DFT results

InZnSrSi₂ [Imm2] / PET-OMAD-S (machine-learned potential) / cell volume per atom 21.1 Å3/atom
PbInSb₂ [R-3m] / PET-OMat-S (machine-learned potential) / cell volume per atom 30.7 Å3/atom
C54 TiSi2 [Fddd], -2.4% biaxial strain in the (001) plane / AM05 / cell volume per atom 13.1 Å3/atom; vs expt.: unstrained TiSi2 (Fddd): volume = 14.14 Å³/atom (diffraction)
Cd₂Sb₂O₇ [C2/m] / r²SCAN / cell volume per atom 15.6 Å3/atom
IrNiTa₁₀ [P-1] / N12 / cell volume per atom 16.8 Å3/atom
ordered LiIn₀.₅Ga₀.₅Se₂ [I-4], +1% uniaxial strain along [001] / PET-OMat-S (machine-learned potential) / cell volume per atom 25.6 Å3/atom
ordered Sn₀.₇₅Ge₀.₂₅S₀.₅Se₁.₅ [P3m1], +1.2% uniaxial strain along [1-100] / rVV10 / cell volume per atom 25.4 Å3/atom
Ti3TaIn2 [P-3m1] / WC / cell volume per atom 17.8 Å3/atom